First-principles data

SrCaFeF6 [Imm2] by DFT (r2SCAN) → largest site-resolved magnetic moment 3.59 Bohr magnetons, magnetic polarization J 0.00 T, ferromagnetic stabilization energy relative to the lowest competing magnetic order -1 meV per magnetic atom
NaCuMnO4 [Pm] by r²SCAN+U (remark: the magnetic order is undecided) → largest site-resolved magnetic moment 2.69 Bohr magnetons, magnetic polarization J 0.15 T, ferromagnetic stabilization energy relative to the lowest competing magnetic order -67.3 meV per magnetic atom
NbMoSe4 [Pm] by r²SCAN+rVV10 → largest site-resolved magnetic moment 0.32 Bohr magnetons, magnetic polarization J 0.00 T, ferromagnetic stabilization energy relative to the lowest competing magnetic order -22 meV per magnetic atom
TmMn6GaGe5 [Cmm2] by DFT (r2SCAN) (remark: 4f moments left out) → largest site-resolved magnetic moment 3.18 Bohr magnetons, magnetic polarization J 0.00 T, magnitude of the spin polarization at the Fermi level 0.0 %, ferromagnetic stabilization energy relative to the lowest competing magnetic order -24 meV per magnetic atom
Rb2VO3 [P21/m] by r²SCAN+U (remark: the magnetic order is undecided) → largest site-resolved magnetic moment 0.74 Bohr magnetons, magnetic polarization J 0.11 T, ferromagnetic stabilization energy relative to the lowest competing magnetic order 0.0 meV per magnetic atom
La3CeO4Cl4 [P4mm] by r²SCAN+D3 → largest site-resolved magnetic moment 0.93 Bohr magnetons, magnetic polarization J 0.00 T, ferromagnetic stabilization energy relative to the lowest competing magnetic order -2 meV per magnetic atom
Ca2CoNi2Al [Cmcm] by DFT (PBE) → largest site-resolved magnetic moment 0.84 Bohr magnetons, magnetic polarization J 0.00 T, magnitude of the spin polarization at the Fermi level 0.0 %, ferromagnetic stabilization energy relative to the lowest competing magnetic order -11 meV per magnetic atom
L12 Mn3Sb by DFT (r2SCAN) → largest site-resolved magnetic moment 4.00 Bohr magnetons, magnetic polarization J 0.57 T, magnitude of the spin polarization at the Fermi level 49 %, ferromagnetic stabilization energy relative to the lowest competing magnetic order -119 meV per magnetic atom
VMn3 [Fm-3m] by DFT (r2SCAN) → largest site-resolved magnetic moment 3.69 Bohr magnetons, magnetic polarization J 0.15 T, magnitude of the spin polarization at the Fermi level 18 %
sodium tetrachloroferrate(III) (NaFeCl4) [P212121] by r²SCAN+U+rVV10 → largest site-resolved magnetic moment 3.91 Bohr magnetons, magnetic polarization J 0.00 T, ferromagnetic stabilization energy relative to the lowest competing magnetic order -4 meV per magnetic atom
K2Mn3V2O8(OH)2 [C2/m] by r²SCAN+U → largest site-resolved magnetic moment 4.18 Bohr magnetons, magnetic polarization J 0.00 T, ferromagnetic stabilization energy relative to the lowest competing magnetic order -40 meV per magnetic atom
U3IrHg5 [P-62m] by DFT (PBE) → largest site-resolved magnetic moment 2.38 Bohr magnetons, magnitude of the spin polarization at the Fermi level 34 %
Li6CoOF6 [I4/mmm] by r²SCAN+U → largest site-resolved magnetic moment 2.54 Bohr magnetons, magnetic polarization J 0.00 T, ferromagnetic stabilization energy relative to the lowest competing magnetic order -76 meV per magnetic atom
Ca4LaC2 [I4/mmm] by DFT (r2SCAN) → largest site-resolved magnetic moment 0.05 Bohr magnetons, magnetic polarization J 0.05 T, magnitude of the spin polarization at the Fermi level 23 %, ferromagnetic stabilization energy relative to the lowest competing magnetic order 32.4 meV per magnetic atom
NiSiO3 [R-3] by DFT (r2SCAN) → largest site-resolved magnetic moment 1.64 Bohr magnetons, magnetic polarization J 0.00 T, ferromagnetic stabilization energy relative to the lowest competing magnetic order -6 meV per magnetic atom
CuAl2-type iron hemiboride by DFT (r2SCAN) → largest site-resolved magnetic moment 2.45 Bohr magnetons, magnetic polarization J 1.97 T, magnitude of the spin polarization at the Fermi level 58 %, ferromagnetic stabilization energy relative to the lowest competing magnetic order 164 meV per magnetic atom; vs expt.: ordered moment = 1.9 μB (tetragonal CuAl2-type, for Fe), saturation magnetisation = 1.51 T (293 K)
KLi2MnF6 [R-3] by r²SCAN+U (remark: the magnetic order is undecided) → largest site-resolved magnetic moment 4.29 Bohr magnetons, magnetic polarization J 0.38 T, ferromagnetic stabilization energy relative to the lowest competing magnetic order 0.0 meV per magnetic atom
MnRuO4 [I41/a] by r²SCAN+U → largest site-resolved magnetic moment 2.65 Bohr magnetons, magnetic polarization J 0.00 T
Co2MnIn [Fm-3m] by DFT (r2SCAN) (remark: the magnetic order is undecided) → largest site-resolved magnetic moment 3.64 Bohr magnetons, magnetic polarization J 0.00 T, magnitude of the spin polarization at the Fermi level 0.0 %, ferromagnetic stabilization energy relative to the lowest competing magnetic order -2 meV per magnetic atom
CeCu2Al7 [Cmmm] by DFT (PBE) → largest site-resolved magnetic moment 0.35 Bohr magnetons, magnetic polarization J 0.00 T, magnitude of the spin polarization at the Fermi level 0.0 %, ferromagnetic stabilization energy relative to the lowest competing magnetic order -1 meV per magnetic atom
ThMn2C2 [P-3m1] by DFT (r2SCAN) → largest site-resolved magnetic moment 2.90 Bohr magnetons, magnetic polarization J 0.00 T, magnitude of the spin polarization at the Fermi level 0.0 %, ferromagnetic stabilization energy relative to the lowest competing magnetic order -148 meV per magnetic atom
nickel rhodite (NiRh2O4) [Imma] by DFT (r2SCAN) → largest site-resolved magnetic moment 1.52 Bohr magnetons, magnetic polarization J 0.00 T, ferromagnetic stabilization energy relative to the lowest competing magnetic order -9 meV per magnetic atom
Co7Mn2Se8 [R3m] by DFT (r2SCAN) → largest site-resolved magnetic moment 4.33 Bohr magnetons, magnetic polarization J 0.10 T, magnitude of the spin polarization at the Fermi level 100 %, ferromagnetic stabilization energy relative to the lowest competing magnetic order -138.6 meV per magnetic atom
NiV3S6 [P1] by DFT (r2SCAN) (remark: the magnetic order is undecided) → largest site-resolved magnetic moment 1.41 Bohr magnetons, magnetic polarization J 0.21 T, magnitude of the spin polarization at the Fermi level 100 %